First-principles data

ClS2ScSr [C2/m, no. 12]
functional: PBEsol
mean atomic volume: 25.1 Å^3/atom

AlInMg6 [Amm2, no. 38]
functional: LDA
mean atomic volume: 20.8 Å^3/atom

AgBrCl3In [P1, no. 1]
functional: r2SCAN
mean atomic volume: 31.7 Å^3/atom

Ga2PSb [R3m]
functional: optB86b-vdW
mean atomic volume: 24.8 Å^3/atom

Al2PdPt3Zr2 [P3m1, no. 156]
functional: HSE06
mean atomic volume: 17.0 Å^3/atom

CGe2Si4Sn [Cm, no. 8], ε_biax = -1.5% in the (001) plane
functional: GFN1-xTB (tight binding)
mean atomic volume: 19.8 Å^3/atom

Fe2Mn [Cmcm, no. 63], ε_biax = +1.2% in the (100) plane
functional: PBEsol
mean atomic volume: 10.1 Å^3/atom

SnO2 [P21/c]
functional: HSE06
mean atomic volume: 12.0 Å^3/atom
lab value: SnO2 (P42/mnm): volume 11.91 Å³/atom (diffraction)